Mo7NbTa4 (space group I4/mmm) by BEEF-vdW => N(E) within ~0.4 eV of E_F 0.660 states/eV per atom
AlAsC2Mo4 (space group P-6m2) by BEEF-vdW => N(E) within ~0.2 eV of E_F 0.676 states/eV per atom
C4Mo7Nb (space group P3m1) by SG4 => mean atomic volume 12 Å³/atom
AlN3Sc2 (space group Immm), uniaxial strain ∥ [010]: +2.4% by SevenNet-l3i5 (machine-learned potential) => strain energy E_s 4.559 meV atom⁻¹, uniaxial tensile stress (negative in compression) 5.597 GPa
BiIrTi6 (space group Pm-3), biaxial ε_∥ = +1.5%, (001) plane by vdW-DF => N(E) within ~0.2 eV of E_F 1.162 states/eV per atom
HfO4Ti (space group P-421m) by DFT-PBEsol => wavenumber of the lowest-lying optical phonon at the Brillouin zone centre (negative if imaginary) 61.46 cm⁻¹
LaTiN2 (space group R-3m) by r2SCAN-L => enthalpy of formation -1.5 eV atom⁻¹
F6NiRh (space group R-3) by PBEsol+SOC => net magnetization 0.3 Bohr magnetons per atom
MgS (space group P63mc) by DFT-r2SCAN => theoretical lowest direct band-gap energy E_dir 4.139 eV
K2AuLiS2 (space group C2/m) by r2SCAN+D3(BJ) (remark: without LO-TO splitting) => highest-frequency Γ mode without LO–TO splitting 610 cm⁻¹
rutile MoO2 by PBEsol+SOC => net magnetization 0.6 Bohr magnetons per atom
CsScTe2 (space group R3m) by PET-OMat-S+D3(BJ) (machine-learned potential) => bulk modulus B 32 GPa
K2Se4TlV (space group I-42m), uniaxial strain ∥ [001]: +1% by DFT-HSE06 (remark: without LO-TO splitting) => highest-frequency Γ mode without LO–TO splitting 380 cm⁻¹
AlN4ScY2 (space group P2/m) by PET-OMAD-S (machine-learned potential) => VRH shear modulus G 109.0 GPa, Young's modulus (Voigt–Reuss–Hill average) 271.7 GPa, Poisson's ratio ν_H in the Hill approximation 0.246, speed of sound (longitudinal, polycrystalline) 7.844 km s⁻¹, S-wave velocity of the polycrystalline material 4.550 km s⁻¹, Debye temperature (elastic) 655.6 K
B3InN4 (space group Cm) by HISS => CBM effective mass 0.49 m₀
C4Si3Ti (space group P3m1) by DFT-PBEsol => hole effective mass (harmonic mean over directions) 0.725 m₀, VRH shear modulus G 89.34 GPa, Young's modulus (Voigt–Reuss–Hill average) 234.0 GPa, elastic modulus C11 415.0 GPa, elastic modulus C12 112.2 GPa
IrV3Zr2 (space group R-3m) by MACE-MPA-0 (machine-learned potential) => bulk modulus B 169 GPa
BiK3O9Ta2 (space group P-3m1) by DFT-PBEsol => enthalpy of formation -2.2 eV atom⁻¹
LuGeNO2 (space group Imma) by mBJ => hole effective mass (harmonic mean over directions) 0.950 m₀
ThNBr (space group P4/nmm) by DFT (LDA) (remark: doubtful: it relaxed to a cell whose proportions differ from the given one's by over 8%) => mean atomic volume 20 Å³/atom
C2GaHf4P (space group P-6m2) by DFT-HSE06 (remark: without LO-TO splitting) => highest-frequency Γ mode without LO–TO splitting 560 cm⁻¹
Sc2CH2 (space group P-3m1), biaxial ε_∥ = -0.5%, (0001) plane by rMS-RPBEl => theoretical band gap 0.0 eV
Br2CdClNa (space group P21/m) by WC (remark: doubtful) => hole effective mass (harmonic mean over directions) 1.064 m₀
CuH2K (space group C2/m), uniaxial strain ∥ [001]: +1% by DFT-HSE06 => theoretical lowest direct band-gap energy E_dir 2.588 eV
HfZr2TiO8 (space group I-42m), -1% biaxial strain in the (001) plane by SevenNet-l3i5 (machine-learned potential) => strain energy E_s 3.176 meV atom⁻¹, ⟨σ_∥⟩ (tension positive) -4.514 GPa
Nb3Co4Zn (space group R-3m) by DFT-r2SCAN => N(E) within ~0.2 eV of E_F 0.463 states/eV per atom, spin polarisation near the Fermi level 88.59 %, maximum spin magnetic moment on a single atom 1.528 μB
LiLuS2 (space group P-3m1) by DFT-PBEsol => CBM effective mass 0.50 m₀
Cd3Mg2Se5 (space group R3m) by DFT-r2SCAN => mean atomic volume 28 Å³/atom
GaIn3Se2Te2 (space group R3m) by HSE06+D3(BJ) => mean atomic volume 30 Å³/atom
CaFS (space group C2/m), fixed BaSF cell by TPSS => theoretical lowest direct band-gap energy E_dir 1.902 eV
Ni8Sn (space group I4/mmm), -3% biaxial strain in the (001) plane by HSE03 => N(E) within ~0.2 eV of E_F 0.338 states/eV per atom, spin polarisation near the Fermi level -20.33 %, maximum spin magnetic moment on a single atom 0.833 μB
O6PbV2 (space group C222) by MS2 (remark: doubtful: it includes the strain energy of another functional's geometry) => enthalpy of formation -2.1 eV atom⁻¹; vs measured: O6PbV2 (Pnma): formation enthalpy -1842 kJ/mol, or -2.121 eV/atom (room-temperature solution calorimetry)